DFT results

Task: estimate the r2SCAN result for rhombohedral GeSb2Se4 (R3m, no. 160) (remark: doubtful: it includes the strain energy of another functional's geometry).
Answer: ΔH_f -0.21 eV per atom

Task: estimate the LDA result for In2AlSb2As (P3m1) (remark: doubtful: it includes the strain energy of another functional's geometry).
Answer: ΔH_f -0.17 eV per atom

Q: What does PBE give for cubic Co4Cu5Si3 (P-43m, no. 215)?
A: The ΔH_f is 0.17 eV per atom.

Q: What does PBE give for monoclinic AuCu (C2/m, no. 12)?
A: The ΔH_f is -0.02 eV per atom.
Experiment gives AuCu (P4/mmm) a formation enthalpy of -18 kJ/mol.